DFT results

We ran B3LYP on cubic thallium manganese chloride and found that its c33 is 52.7 GPa, its c44 is 15.4 GPa and its c66 is 15.4 GPa.
We ran DFT-r2SCAN on lacunar spinel GaV4Se8 in F-43m and found that its ΔEf is -0.92 eV/atom.
We ran PBE+D3 on L12 FeNi3 and found that its a is 3.506 Å. As measured, FeNi3 (Pm-3m) has a = 3.545 Å (diffraction).
When tetragonal platinum(II) sulfide is calculated with optB86b-vdW, the ΔEf is -0.42 eV/atom. Experiment gives PtS (P42/mmc) a formation enthalpy of -81.6 kJ/mol (cooperite).
We ran rev-vdW-DF2 on gamma-TiAl in P4/mmm and found that its m_spin(Ti) is 0.00 μB.
When rock-salt PbTe in Fm-3m is calculated with DFT (LDA), the atomic volume is 32.5 Å³ per atom. When it is measured, the volume is 33.36 Å³/atom (120 K, diffraction).
We ran r2SCAN+D4 on Ba2GdInSe5 in No. 36 and found that its a is 4.294 Å, its lattice parameter b is 18.943 Å and its c lattice constant is 13.366 Å. As measured, it has a = 4.269, b = 18.79, c = 13.269 Å (153 K, diffraction, on the paper's own axes).
We ran DFT-HSE06 on orthorhombic Ag8GeS6 and found that its atomic volume is 20.6 Å³ per atom. Experiment gives Ag8GeS6 (Pna21) a volume of 19.99 Å³/atom (diffraction).
When K2Si2O5 in Cc is calculated with LAK, the a is 16.344 Å, the lattice parameter b is 11.235 Å, the c lattice constant is 9.920 Å and the β angle is 116.02 deg.
We ran B3LYP on CeRhIn5 in No. 123 and found that its ΔEf is -0.58 eV/atom.
When Th3P4-type La3Se4 is calculated with DFT-r2SCAN, the longitudinal sound velocity is 3.92 km/s, the transverse sound speed cT is 1.89 km/s and the Debye temperature θD is 211 K. In the lab, La3Se4 (I-43d) shows a Debye temperature of 195 K (calorimetric).
When rock-salt thulium monotelluride (4f electrons not frozen in the core) is calculated with r2SCAN+rVV10, the ΔEf is -1.77 eV/atom.
We ran revPBE+D3 on gadolinium aluminate perovskite in No. 62 and found that its m_spin(Gd) is 6.80 μB. When it is measured, the ordered moment is 6.1 μB (for Gd, below 0.83 of the Néel temperature, neutron diffraction).
When calcium hexaboride in No. 221 is calculated with HSE06+D3, the a is 4.101 Å. Measurements on it find a = 4.152 Å.
We ran DFT-HSE06 on zinc-blende InSb in F-43m and found that its electronic contribution to the dielectric constant is 14.5. In the lab, it shows an electronic permittivity of 15.68 (300 K, THz-TDS and far-FTIR reflectivity).
We ran r2SCAN+rVV10 on L21 Co2MnSi and found that its cohesive energy is 5.08 eV/atom.
When Bi4O3(BO3)2 in No. 14 is calculated with DFT-HSE06, the ΔEf is -1.61 eV/atom.
When langasite-type CTGS is calculated with optB86b-vdW, the c33 is 218 GPa, the c44 is 30.5 GPa and the c66 is 38.6 GPa. When it is measured, the C33 is 225.1 GPa (impedance and pulse-echo), the C44 is 41.7 GPa (296 K, at constant electric field) and the C66 is 40.6 GPa (impedance and pulse-echo).
We ran r2SCAN+rVV10, corrected for spin-orbit coupling on chalcopyrite lithium gallium telluride and found that its calculated energy gap is 1.80 eV. Experiment gives it a band gap of 2.31 eV (chalcopyrite).
We ran r2SCANh on antimony selenoiodide in No. 62 and found that its calculated energy gap is 2.16 eV. Measurements on it find a band gap of 1.61 eV (SbSI type).
When La2O2Te in I4/mmm is calculated with r2SCANh, the calculated minimum vertical gap between the valence and conduction bands is 3.19 eV.
We ran DFT-PBEsol on 2-manganese tetraphosphide in No. 2 and found that its atomic volume is 14.2 Å³ per atom. As measured, it has a volume of 14.61 Å³/atom (diffraction).
When uranium tetraboride in No. 127 is calculated with AM05, the m_spin(U) is 0.00 μB.
When barium zinc fluoride in No. 36 is calculated with SCAN, the c33 is 84.2 GPa, the c44 is 20.6 GPa and the c66 is 30.5 GPa.
We ran r2SCANh on α-strontium metatantalate and found that its ΔEf is -3.31 eV/atom.
When rhenium tetraboride in No. 194 is calculated with HSE06+D3, the bulk modulus is 351 GPa.
When CrVO4-type indium vanadate is calculated with revPBE, the atomic volume is 14.5 Å³ per atom. When it is measured, the volume is 13.53 Å³/atom (diffraction).
We ran DFT-r2SCAN on chromium monosilicide in No. 198 and found that its cohesive energy is 4.24 eV/atom.
When hcp hafnium in No. 194 is calculated with revTPSS, the longitudinal sound velocity is 3.78 km/s, the transverse sound speed cT is 2.09 km/s and the Debye temperature θD is 248 K. Measurements on Hf (P63/mmc) find a longitudinal speed of sound of 3840 m/s (polycrystal), a transverse speed of sound of 2000 m/s (hcp) and a Debye temperature of 252 K (99.96% purity).
When corundum-type Mg4Ta2O9 in P-3c1 is calculated with PBE+D3 (remark: the highest polar mode's), the zone-centre transverse optical phonon frequency is 747 cm-1.
We ran PBE0 on xenotime holmium phosphate and found that its isotropic modulus of rigidity is 68.8 GPa, its Young's modulus (isotropic average) is 179 GPa, its ν (polycrystalline) is 0.304, its c11 is 280 GPa, its c12 is 30.3 GPa and its c13 is 102 GPa. Experimentally, it has a Young's modulus of 170 GPa (polycrystal, 98% dense) and a Poisson's ratio of 0.299 (polycrystal, 98% dense).
When olivine lithium nickel phosphate is calculated with BLYP (remark: without LO-TO splitting), the ω_max(Γ) is 1052 cm-1.